Calculated properties

1. YAP (AlO₃Y): optB86b-vdW isotropic shear modulus 120 GPa, isotropic Young's modulus 299 GPa, isotropic Poisson's ratio 0.248, elastic constant C11 300 GPa, elastic constant C12 127 GPa, elastic constant C13 122 GPa
2. gamma AlTi: BEEF-vdW isotropic shear modulus 71.6 GPa, isotropic Young's modulus 178 GPa, isotropic Poisson's ratio 0.245, elastic constant C11 208 GPa, elastic constant C12 57.3 GPa, elastic constant C13 86.6 GPa [experimental value: AlTi (L1_0 (gamma), P4/mmm): Young's modulus 176.9 GPa (polycrystal, 298 K, single-phase, composition off-stoichiometric, as extruded, tensile test); AlTi (γ, P4/mmm): shear modulus 75.7 GPa (298 K), Poisson's ratio 0.238]
3. orthorhombic Si₂Zr (Cmcm): r2SCAN0 (remark: perhaps far from converged in the k-mesh) isotropic shear modulus 111 GPa, isotropic Young's modulus 263 GPa, isotropic Poisson's ratio 0.188, elastic constant C11 263 GPa, elastic constant C12 84.1 GPa, elastic constant C13 97.5 GPa [experimental value: Young's modulus 270 GPa (orthorhombic), Poisson's ratio 0.22]
4. NiCr2O4 (Fd-3m): AM05 isotropic shear modulus 42.5 GPa, isotropic Young's modulus 119 GPa, isotropic Poisson's ratio 0.397, elastic constant C11 234 GPa, elastic constant C12 172 GPa, elastic constant C13 172 GPa [experimental value: C11 252 GPa (spinel), C12 140 GPa (spinel)]
5. matlockite-type BaClF: optB86b-vdW isotropic shear modulus 21.0 GPa, isotropic Young's modulus 55.0 GPa, isotropic Poisson's ratio 0.307, elastic constant C11 77.0 GPa, elastic constant C12 27.7 GPa, elastic constant C13 37.8 GPa [experimental value: C11 71.9 GPa (sound velocities), C12 28.2 GPa (sound velocities), C13 31.9 GPa (sound velocities)]
6. YGG (Ga₅O₁₂Y₃): B3LYP isotropic shear modulus 88.3 GPa, isotropic Young's modulus 224 GPa, isotropic Poisson's ratio 0.271, elastic constant C11 272 GPa, elastic constant C12 110 GPa, elastic constant C13 110 GPa [experimental value: shear modulus 92 GPa (garnet, single crystal, average from measured elastic constants, Brillouin scattering), Young's modulus 235 GPa (garnet, single crystal, average from measured elastic constants, Brillouin scattering), Poisson's ratio 0.28 (garnet, single crystal, average from measured elastic constants, Brillouin scattering), C11 290 GPa (garnet), C12 116 GPa (single crystal)]
7. bcc K: DFT-r2SCAN isotropic shear modulus 1.17 GPa, isotropic Young's modulus 3.15 GPa, isotropic Poisson's ratio 0.351, elastic constant C12 3.3 GPa, elastic constant C13 3.3 GPa, elastic constant C44 2.5 GPa [experimental value: shear modulus 1.27 GPa (bcc, 90 K), Young's modulus 3.6 GPa (bcc), Poisson's ratio 0.35 (bcc, 298 K, annealed), C12 3.14 GPa (cubic, single crystal, 295 K), C44 1.88 GPa (single crystal, 298 K, adiabatic)]
8. tetragonal zircon BiO₄V (I4₁/amd): r2SCAN+D3 isotropic shear modulus 37.9 GPa, isotropic Young's modulus 104 GPa, isotropic Poisson's ratio 0.366, elastic constant C11 216 GPa, elastic constant C12 47.4 GPa, elastic constant C13 92.7 GPa
9. jadarite (B₃HLiNaO₈Si): vdW-DF2 isotropic shear modulus 36.7 GPa, isotropic Young's modulus 91.4 GPa, isotropic Poisson's ratio 0.244, elastic constant C11 128 GPa, elastic constant C12 30.7 GPa, elastic constant C13 17.2 GPa
10. Cs2W3O9(TeO3) (P63): r2SCAN+rVV10 isotropic shear modulus 34.4 GPa, isotropic Young's modulus 87.5 GPa, isotropic Poisson's ratio 0.273, elastic constant C11 170 GPa, elastic constant C12 67.1 GPa, elastic constant C13 34.7 GPa
11. rhombohedral Sb (R3̄m): vdW-DF2 isotropic shear modulus 11.1 GPa, isotropic Young's modulus 28.2 GPa, isotropic Poisson's ratio 0.269, elastic constant C11 59.4 GPa, elastic constant C12 19.6 GPa, elastic constant C13 14.8 GPa [experimental value: shear modulus 20.7 GPa (A7), Young's modulus 77.9 GPa (298 K), Poisson's ratio 0.33 (rhombohedral, polycrystal, derived from measured elastic moduli), C11 99.4 GPa (single crystal, 298 K), C12 32.2 GPa (α-As type), C13 26.13 GPa (single crystal, 298 K)]
12. rock-salt EuSe (Fm-3m): BEEF-vdW isotropic shear modulus 29.3 GPa, isotropic Young's modulus 69.8 GPa, isotropic Poisson's ratio 0.191, elastic constant C11 98.2 GPa, elastic constant C12 7.3 GPa, elastic constant C13 7.3 GPa [experimental value: C11 116 GPa (cubic, 77 K), C12 12 GPa (cubic, 77 K)]
13. PbFCl-type ClFSr: LAK isotropic shear modulus 28.9 GPa, isotropic Young's modulus 74.7 GPa, isotropic Poisson's ratio 0.293, elastic constant C11 101 GPa, elastic constant C12 32.3 GPa, elastic constant C13 47.5 GPa [experimental value: C11 93.8 GPa (ultrasonic and Brillouin scattering), C12 29.6 GPa (ultrasonic and Brillouin scattering)]
14. NaCl-type TeYb: DFT (LDA) isotropic shear modulus 34.4 GPa, isotropic Young's modulus 84.0 GPa, isotropic Poisson's ratio 0.220, elastic constant C11 138 GPa, elastic constant C12 6.0 GPa, elastic constant C13 6.0 GPa
15. perovskite F₃MnNa: RPBE isotropic shear modulus 23.6 GPa, isotropic Young's modulus 61.3 GPa, isotropic Poisson's ratio 0.301, elastic constant C11 91.8 GPa, elastic constant C12 34.2 GPa, elastic constant C13 38.5 GPa
16. TbB4 (P4/mbm): r2SCAN+D3 isotropic shear modulus 158 GPa, isotropic Young's modulus 371 GPa, isotropic Poisson's ratio 0.175, elastic constant C11 476 GPa, elastic constant C12 76.5 GPa, elastic constant C13 35.0 GPa
17. Ir: RPBE isotropic shear modulus 213 GPa, isotropic Young's modulus 527 GPa, isotropic Poisson's ratio 0.237, elastic constant C11 562 GPa, elastic constant C12 219 GPa, elastic constant C13 219 GPa [experimental value: shear modulus 209 GPa (fcc), Young's modulus 528 GPa, Poisson's ratio 0.26, C11 600 GPa (fcc, 298 K, adiabatic), C12 242 GPa (fcc, 298 K)]
18. cubic C₄HgK₂N₄ (Fd3̄m): MS2 isotropic shear modulus 3.04 GPa, isotropic Young's modulus 8.60 GPa, isotropic Poisson's ratio 0.414, elastic constant C11 22.1 GPa, elastic constant C12 13.9 GPa, elastic constant C13 13.9 GPa
19. scheelite-type BaMoO4 (I41/a): PBE+U isotropic shear modulus 23.2 GPa, isotropic Young's modulus 61.0 GPa, isotropic Poisson's ratio 0.316, elastic constant C11 87.2 GPa, elastic constant C12 46.4 GPa, elastic constant C13 38.9 GPa
20. Au (Fm-3m): revPBE+D3 isotropic shear modulus 29.0 GPa, isotropic Young's modulus 82.4 GPa, isotropic Poisson's ratio 0.420, elastic constant C11 193 GPa, elastic constant C12 161 GPa, elastic constant C13 161 GPa [experimental value: shear modulus 28.2 GPa (polycrystal), Young's modulus 77 GPa (298 K, commercially pure), Poisson's ratio 0.42 (fcc), C11 186 GPa (single crystal, 298 K, adiabatic), C12 157 GPa (fcc, single crystal, 298 K)]
21. cubic AsB (F4̄3m): HSEsol isotropic shear modulus 141 GPa, isotropic Young's modulus 324 GPa, isotropic Poisson's ratio 0.143, elastic constant C11 302 GPa, elastic constant C12 75.5 GPa, elastic constant C13 75.5 GPa [experimental value: shear modulus 128 GPa (zinc blende, single crystal, from measured elastic constants), Young's modulus 388 GPa (cubic, single crystal), Poisson's ratio 0.22 (cubic), C11 285 GPa (zinc blende, single crystal, surface acoustic waves and picosecond ultrasonics), C12 79.5 GPa (zinc blende, single crystal, from C11 and literature bulk modulus)]
22. monoclinic H₂Mg₇O₁₆Si₄ (C2): optB88-vdW isotropic shear modulus 90.5 GPa, isotropic Young's modulus 223 GPa, isotropic Poisson's ratio 0.232
23. Ti2GeC MAX phase (P63/mmc): r2SCAN+D3 isotropic shear modulus 120 GPa, isotropic Young's modulus 292 GPa, isotropic Poisson's ratio 0.220, elastic constant C11 316 GPa, elastic constant C12 84.9 GPa, elastic constant C13 108 GPa
24. Bi12TiO20 (I23): r2SCAN+rVV10 isotropic shear modulus 35.7 GPa, isotropic Young's modulus 91.1 GPa, isotropic Poisson's ratio 0.275, elastic constant C11 139 GPa, elastic constant C12 31.7 GPa, elastic constant C13 31.7 GPa [experimental value: C11 112 GPa (295 K, piezoelectric resonance), C12 28 GPa (295 K)]
25. hexagonal HoMnO₃ (P6₃cm): r2SCAN+D4 isotropic shear modulus 79.7 GPa, isotropic Young's modulus 208 GPa, isotropic Poisson's ratio 0.303, elastic constant C11 239 GPa, elastic constant C12 120 GPa, elastic constant C13 137 GPa
26. Gd3Ga5O12 (Ia-3d): r2SCAN+D4 isotropic shear modulus 87.5 GPa, isotropic Young's modulus 225 GPa, isotropic Poisson's ratio 0.288, elastic constant C11 290 GPa, elastic constant C12 121 GPa, elastic constant C13 121 GPa [experimental value: shear modulus 88.25 GPa (garnet, single crystal, 298 K, Hill average of single-crystal constants, adiabatic, ultrasonic pulse), Young's modulus 226.2 GPa (garnet, 298 K, Hill average of single-crystal stiffnesses), Poisson's ratio 0.28 (garnet, single crystal, average from measured elastic constants, Brillouin scattering), C11 285.7 GPa (ultrasonic velocities), C12 114 GPa (garnet, single crystal, 298 K)]
27. Ca2MgSi2O7 (P-421m): vdW-DF3-opt2 isotropic shear modulus 39.2 GPa, isotropic Young's modulus 103 GPa, isotropic Poisson's ratio 0.316, elastic constant C11 152 GPa, elastic constant C12 85.4 GPa, elastic constant C13 52.7 GPa [experimental value: C11 175 GPa (295 K, piezoelectric resonance), C13 66 GPa (295 K, piezoelectric resonance)]
28. antifluorite Be2B (Fm-3m): DFT (LDA) isotropic shear modulus 119 GPa, isotropic Young's modulus 285 GPa, isotropic Poisson's ratio 0.197, elastic constant C11 277 GPa, elastic constant C12 96.7 GPa, elastic constant C13 96.7 GPa [experimental value: shear modulus 123 GPa (ceramic, ultrasonic velocity)]
29. Al₂FeO₄ spinel: DFT-r2SCAN isotropic shear modulus 84.5 GPa, isotropic Young's modulus 223 GPa, isotropic Poisson's ratio 0.323, elastic constant C11 280 GPa, elastic constant C12 175 GPa, elastic constant C13 175 GPa [experimental value: shear modulus 83.95 GPa (spinel, 298 K, Hill average from single-crystal constants, ultrasonic pulse), Poisson's ratio 0.324 (spinel, 298 K, Hill average from single-crystal constants, ultrasonic pulse), C11 266 GPa (hercynite, spinel, single crystal, 298 K), C12 182.5 GPa (single crystal, MHz ultrasonics)]
30. hcp Gd (P63/mmc): DFT-r2SCAN isotropic shear modulus 25.5 GPa, isotropic Young's modulus 62.5 GPa, isotropic Poisson's ratio 0.225, elastic constant C11 75.9 GPa, elastic constant C12 26.3 GPa, elastic constant C13 14.6 GPa [experimental value: shear modulus 22.4 GPa, Young's modulus 56.2 GPa (low reliability), Poisson's ratio 0.26 (298 K), C11 67.25 GPa (295 K, measured values compiled by Hearmon), C12 25.59 GPa (single crystal, 300 K), C13 20.73 GPa (single crystal, 300 K)]
31. Mo2N (I41/amd): DFT-PBE isotropic shear modulus 95.8 GPa, isotropic Young's modulus 259 GPa, isotropic Poisson's ratio 0.352, elastic constant C11 556 GPa, elastic constant C12 134 GPa, elastic constant C13 220 GPa [experimental value: Mo2N (fcc, Fm-3m): Young's modulus 401 GPa (film, nanoindentation)]
32. beta-B₂HfO₅: r2SCAN+D3 isotropic shear modulus 150 GPa, isotropic Young's modulus 373 GPa, isotropic Poisson's ratio 0.244, elastic constant C11 425 GPa, elastic constant C12 148 GPa, elastic constant C13 112 GPa